Calculations on α-osmium tetraphosphide with r²SCAN yield a cell volume per atom of 16 Å³/atom.
With r2SCAN+rVV10, we obtain for MgInCl3 in Cmcm a formation energy of -1.7 eV/atom.
With r2SCAN+rVV10, we obtain for Rb3Au4 in R-3m a minimum principal-axis plasma energy ħω_p,min of 1.73 eV, an α_sol (flat surface) of 65 %, a plasmonic figure of merit −ε′/ε″ at 1064 nm of 1.14, a reflectance at 1064 nm of 52 %, a T_vis (daylight, 10 nm thick film) of 49 % and an absolute reflectance anisotropy between polarizations at 1064 nm of 62 points.
Calculations on monoclinic AgBiI4O12 in Cc with HSE06 yield a calculated minimum direct band gap of 3.76 eV.
With r²SCAN, we obtain for GeF2 in Pnma a bulk modulus K of 14 GPa.
Calculations on cubic CuCa2H6 in Fm-3m with r²SCAN yield a formation energy of -0.3 eV/atom.
With r²SCAN, we obtain for anatase-type tin(IV) oxide a largest principal effective mass of holes of 9.82 mₑ, a vertical energy spacing from the valence band edge to the next band below of 0.00 eV, a minimum energy separation to the next conduction band for states near the CBM of 3.93 eV and a minimum splitting between the top two valence bands near the VBM of 0.00 eV.
Calculations on CaSn(BO3)2 in R-3 with r2SCAN+rVV10 yield a static relative permittivity of 8.
With r²SCAN, we obtain for monoclinic Re2SnO9 in C2/c a static relative permittivity of 7.
With r²SCAN, we obtain for monoclinic ordered CoAs0.5P1.5 in P2_1 a net magnetic moment μ of 0.0 μB per atom.
Calculations on monoclinic niobium dioxide fluoride in Cm with r²SCAN yield a calculated band gap of 2.8 eV. Experimentally, NbO2F (alloy, Pm-3m) has a band gap of 3.2 eV.
Calculations on antiperovskite Li3OBr in Pm-3m with r2SCAN+rVV10 yield a net magnetic moment μ of 0.0 μB per atom.